First-principles data

MACE-MPA-0 (machine-learned potential) run on Pt-Pd-Cu compound Pt5PdCu6 [P2/m] finished: shear modulus (Hill average) = 59.20 GPa, Young's modulus (Hill average) = 158.6 GPa, Poisson's ratio (Hill average) = 0.340, longitudinal speed of sound in a polycrystal = 4.081 km/s, transverse speed of sound in a polycrystal = 2.012 km/s, elastic Debye temperature = 280.1 K
MACE-MPA-0 (machine-learned potential) run on copper silver oxide (Cu3Ag3O2) [P1] finished: shear modulus (Hill average) = 26.80 GPa, Young's modulus (Hill average) = 73.91 GPa, highest zone-centre vibration of the computed cell = 431.9 cm⁻¹, energy of mixing from Ag3O and Cu3O in the P-31m structure = 17.99 meV/atom, Poisson's ratio (Hill average) = 0.379, longitudinal speed of sound in a polycrystal = 4.033 km/s
PET-MAD-S 1.6 (machine-learned potential) run on ZrPtPd2 [Cmcm] finished: shear modulus (Hill average) = 69.81 GPa, Young's modulus (Hill average) = 183.4 GPa, Poisson's ratio (Hill average) = 0.314, longitudinal speed of sound in a polycrystal = 4.486 km/s, transverse speed of sound in a polycrystal = 2.337 km/s, elastic Debye temperature = 307.6 K
EAM (force field) run on Co-Pt-Cu compound CoPtCu4 [P-3m1] finished: shear modulus (Hill average) = 46.01 GPa, Young's modulus (Hill average) = 124.1 GPa, elastic constant C11 = 221.8 GPa, elastic constant C12 = 110.2 GPa, elastic constant C13 = 82.91 GPa, elastic constant C33 = 235.8 GPa
MACE-MPA-0 (machine-learned potential) run on Ti-Ni-Ag compound TiNiAg [I4mm] finished: shear modulus (Hill average) = 47.95 GPa, Young's modulus (Hill average) = 127.8 GPa, elastic constant C11 = 166.8 GPa, elastic constant C12 = 133.1 GPa, elastic constant C13 = 94.48 GPa, elastic constant C33 = 169.4 GPa
PET-OMat-S (machine-learned potential) run on Ti5GeSb2 [I4/mcm] finished: shear modulus (Hill average) = 56.92 GPa, Young's modulus (Hill average) = 146.6 GPa, elastic constant C11 = 211.6 GPa, elastic constant C12 = 82.63 GPa, elastic constant C13 = 65.92 GPa, elastic constant C33 = 189.3 GPa
r2SCAN meta-GGA run on Sc2O3 [R-3c] finished: shear modulus (Hill average) = 88.93 GPa, Young's modulus (Hill average) = 230.5 GPa, elastic constant C11 = 331.3 GPa, elastic constant C12 = 158.0 GPa, elastic constant C13 = 119.0 GPa, elastic constant C33 = 261.8 GPa; vs observed: Sc2O3 (Ia-3): Young's modulus 221 GPa; Sc2O3 (cubic, Ia-3): shear modulus 90 GPa (293 K)
MACE-MPA-0 (machine-learned potential) run on Hf-Zr-Co compound Hf4ZrCo5 [P4/mmm] finished: shear modulus (Hill average) = 45.98 GPa, Young's modulus (Hill average) = 124.2 GPa, elastic constant C11 = 206.2 GPa, elastic constant C12 = 107.8 GPa, elastic constant C13 = 107.7 GPa, elastic constant C33 = 193.6 GPa
SevenNet-l3i5 (machine-learned potential) run on HfTi2O [Cmmm] finished: shear modulus (Hill average) = 68.93 GPa, Young's modulus (Hill average) = 179.0 GPa, Poisson's ratio (Hill average) = 0.298, longitudinal speed of sound in a polycrystal = 5.415 km/s, transverse speed of sound in a polycrystal = 2.903 km/s, elastic Debye temperature = 393.7 K
PET-OMat-S (machine-learned potential) run on Sc-Fe-In-Ga compound Sc8Fe2InGa5 [I4/mmm] finished: shear modulus (Hill average) = 43.63 GPa, Young's modulus (Hill average) = 111.3 GPa, highest zone-centre vibration of the computed cell = 307.0 cm⁻¹, energy of mixing from Sc4FeGa3 and Sc4FeIn3 in the P4/mmm structure = 6.103 meV/atom, Poisson's ratio (Hill average) = 0.275, longitudinal speed of sound in a polycrystal = 5.178 km/s
SevenNet-0 (machine-learned potential) run on K6H4ClF [C2/m] finished: shear modulus (Hill average) = 9.67 GPa, Young's modulus (Hill average) = 24.34 GPa, highest zone-centre vibration of the computed cell = 643.1 cm⁻¹, energy of mixing from K3H2F and K3H2Cl in the P-3m1 structure = 14.31 meV/atom, Poisson's ratio (Hill average) = 0.259, longitudinal speed of sound in a polycrystal = 4.230 km/s
EAM (force field) run on Ti-Mo-Pt-Al compound TiMo5PtAl [Pmm2] finished: shear modulus (Hill average) = 89.54 GPa, Young's modulus (Hill average) = 234.9 GPa, Poisson's ratio (Hill average) = 0.312, longitudinal speed of sound in a polycrystal = 5.873 km/s, transverse speed of sound in a polycrystal = 3.072 km/s, elastic Debye temperature = 402.7 K
SevenNet-0 (machine-learned potential) run on CsTiTeSe [Cc] finished: shear modulus (Hill average) = 3.19 GPa, Young's modulus (Hill average) = 8.73 GPa, highest zone-centre vibration of the computed cell = 280.2 cm⁻¹, energy of mixing from CsTiTe2 and CsTiSe2 in the C2/c structure = 7.261 meV/atom, Poisson's ratio (Hill average) = 0.369, longitudinal speed of sound in a polycrystal = 1.964 km/s
PET-OMat-S (machine-learned potential) run on aluminum manganese tungsten oxide (Al2MnWO8) [Cmmm] finished: shear modulus (Hill average) = 122.6 GPa, Young's modulus (Hill average) = 303.3 GPa, Poisson's ratio (Hill average) = 0.237, longitudinal speed of sound in a polycrystal = 7.827 km/s, transverse speed of sound in a polycrystal = 4.597 km/s, elastic Debye temperature = 703.3 K
PET-OMat-S (machine-learned potential) run on Pt-Ag-Cu compound PtAgCu2 [P4/mmm] finished: shear modulus (Hill average) = 51.62 GPa, Young's modulus (Hill average) = 138.1 GPa, elastic constant C11 = 216.2 GPa, elastic constant C12 = 95.33 GPa, elastic constant C13 = 126.0 GPa, elastic constant C33 = 158.7 GPa
PET-OMat-S (machine-learned potential) run on Ti-Pd-Al compound Ti5Pd6Al [Immm] finished: shear modulus (Hill average) = 37.77 GPa, Young's modulus (Hill average) = 104.2 GPa, highest zone-centre vibration of the computed cell = 298.2 cm⁻¹, Poisson's ratio (Hill average) = 0.380, longitudinal speed of sound in a polycrystal = 4.912 km/s, transverse speed of sound in a polycrystal = 2.160 km/s